First-principles data

rev-vdW-DF2 run on trigonal nickel bromide (NiBr2) (space group P-3m1) finished: volume = 23.2 Å³/atom [observed: NiBr2 (R-3m): volume = 24.21 Å³/atom (diffraction)]